Simulation summary

At the G₀W₀@r²SCAN level, disilver sulfide (Ag2S) in P2_12_12_1 shows an electron IMFP at 5 eV (G0W0) of 2.5 nm, an inelastic lifetime τ of 2 eV holes in the G0W0 approximation of 13.9 fs and a G0W0 hole inelastic mean free path at 2 eV of 3.8 nm.
At the r2SCAN level, monoclinic gadolinium tungstate (remark: the magnetic order is undecided) shows a magnetization M of 0.82 μB per atom.
According to r2SCAN, InGa3O6 in R3 has a modulus of rigidity (G) of 89 GPa and a modulus of elasticity in tension of 235 GPa.
At the HSE06 with spin-orbit coupling where it matters, at 300 K level, wurtzite-derived Zn3MoN4 shows a HSE06 electron DOS mass of 3.75 mₑ.
According to r2SCAN, the (02-21) surface of B6P in R-3m (remark: may be polar) has a surface energy of 3.03 J/m^2.
At the r2SCAN level, Ca5Ge3F in I4/mcm shows a maximum local magnetic moment of 0.09 μ_B, a magnetization of 0.05 T, an absolute spin polarisation at the Fermi level of 39 % and a ferromagnetic stabilization energy relative to the lowest competing magnetic order of 8 meV per magnetic atom.
At the r2SCAN level, BiAl(BO3)2 (10-14) in R-3 shows a surface energy of 0.63 J/m^2.
According to PBEsol, Ti3SiN2 in P6_3/mmc has a magnetization M of 0.00 μB per atom.
According to DD-RSH-CAM with spin-orbit coupling, Ga7Te10 in R32 has a calculated DD-RSH-CAM minimum direct gap minus fundamental gap of 0.09 eV.
According to r2SCAN, terbium orthotantalate (TbTaO4) in P2/c (temperature: 300) has a lattice thermal conductivity along the most conductive direction at 300 K (BTE, r2SCAN) of 9.04 W/(m·K), an average lattice thermal conductivity κL at 300 K without isotope scattering (Boltzmann transport equation, r2SCAN) of 7.30 W/(m·K), a four-phonon contribution to the total scattering rate of heat-carrying phonons at 300 K (BTE, r2SCAN) of 4.0 %, a cutoff MFP giving half of the total lattice thermal conductivity at 300 K by the BTE with the r2SCAN meta-GGA of 32.1 nm, a lattice contribution to the thermal conductivity along a at 300 K (Boltzmann transport, r2SCAN functional) of 8.13 W/(m·K) and a component of the lattice thermal conductivity tensor along b at 300 K (DFT-r2SCAN, BTE) of 5.36 W/(m·K).
At the r²SCAN+rVV10 level, In2SiTe6 in C2/c shows a bulk modulus K of 16 GPa.
At the r2SCAN level, BaAu3Cd2 (310) in Cmcm shows a workfunction of 3.29 eV.
At the BSE on r²SCAN level, Swarts reagent (SbF3) in Ama2 shows a F K-edge linear dichroism of 2.05 Mb and a redshift of the first fluorine K-edge peak from the conduction band onset by the Bethe-Salpeter equation of 2.7 eV.
According to an optimally tuned hybrid with spin-orbit coupling, La4O4Se3 in Amm2 has a calculated band gap of 2.52 eV. In experiments on it, the band gap is 1.89 eV (diffuse reflectance).
At the HSE06 level, MgBeS2 in I-42d shows a calculated band gap of 4.18 eV.
According to HSE06, SrMg2Bi2 in P-3m1 (temperature: 300) has a κL along c at 300 K (HSE06, phonon BTE) of 4.51 W/(m·K).
According to r2SCAN, Cd4BeS5 (210) in I-4 has an E_vac − E_VBM of 6.33 eV.
According to PBEsol, Pr3RuGe2 in Pnma has a modulus of rigidity (G) of 28 GPa and a modulus of elasticity in tension of 75 GPa.
At the Boltzmann equation in r²SCAN level, wurtz-stannite Cu2MnSiS4 shows a ratio of coherence conductivity κc to total lattice thermal conductivity κL at 300 K (BTE with the r2SCAN functional) of 3.58 % and an average phonon broadening relative to mode frequency at 300 K from the BTE with the r2SCAN functional of 2.60 %.
At the r²SCAN0 level, CsTlCaO3 in Cmcm shows a magnetization M of 0.00 μB per atom.
According to r²SCAN+U, perovskite CaCrO3 has a ΔEf of -2.64 eV/atom.
At the r²SCAN+rVV10, at 300 K with vibrations level, Ge3As2P in C2/m shows an equilibrium volume at 300 K (r2SCAN + phonons) of 23.00 Å3/atom.
At the r²SCAN+rVV10 level, niobium(IV) sulfide (NbS2) in P-6m2 (remark: the magnetic order is undecided) shows a magnetization M of 0.28 μB per atom.
According to r2SCAN, YZrSb in I4/mmm has a volume per atom of 25.4 Å3/atom.
At the r²SCAN+rVV10 level, Tb6CoTe2 in Pmc21 shows a crystallographic density Dx of 8.92 g/cm3, a decomposition energy (negative if stable) of 3 meV per atom and a density of states at the Fermi level of 0.68 per eV per atom.
According to r2SCAN, HoNiSb2 in P4/nmm has a ΔEf of -0.74 eV/atom.
According to an optimally tuned hybrid (PBE-based), Ca2Si5N8 in Cc has a calculated direct–fundamental bandgap difference (optimally tuned hybrid functional) of 0.22 eV, a tuned short-range exact-exchange admixture of 28.2 % and a second central moment of the Wannier function used in the tuning procedure of 1.48 Å².
At the r²SCAN0 level, La2Si3O9 in P63/m shows a calculated band gap of 7.19 eV.
At the HSE06 level, Ba6ZrO8 in Fm-3m shows a ΔEf of -2.81 eV/atom.
According to r2SCAN, scheelite hafnium germanate has a lattice contribution to the thermal conductivity along a at 300 K (Boltzmann transport, r2SCAN functional) of 13.83 W/(m·K), a component of the lattice thermal conductivity tensor along b at 300 K (DFT-r2SCAN, BTE) of 13.83 W/(m·K), a phonon thermal conductivity along the c axis at 300 K from r2SCAN Boltzmann transport calculations of 9.72 W/(m·K), a cutoff MFP giving half of the total lattice thermal conductivity at 300 K by the BTE with the r2SCAN meta-GGA of 57.0 nm, an average lattice thermal conductivity κL at 300 K without isotope scattering (Boltzmann transport equation, r2SCAN) of 12.58 W/(m·K) and a four-phonon contribution to the total scattering rate of heat-carrying phonons at 300 K (BTE, r2SCAN) of 2.0 %.
At the r2SCAN level, NiGeO3 in R-3 shows a ΔEf of -1.57 eV/atom.
At the r²SCAN, with HSE06's ε∞ level, Gd3YO6 in Ia-3 shows a static dielectric constant ε0 of 13.7.